3C-carborundum, at p = 7.5 GPa; DFT-PBE; low-frequency dielectric constant: 10.1 [experimental value: SiC (3C, F-43m) at ambient pressure: static permittivity 9.7 (298 K)]
cubic AuAgCd₂ (Fm3̄m); DFT-PBE; mean atomic volume: 19.3 Å³/atom [experimental value: volume 18.35 Å³/atom (diffraction)]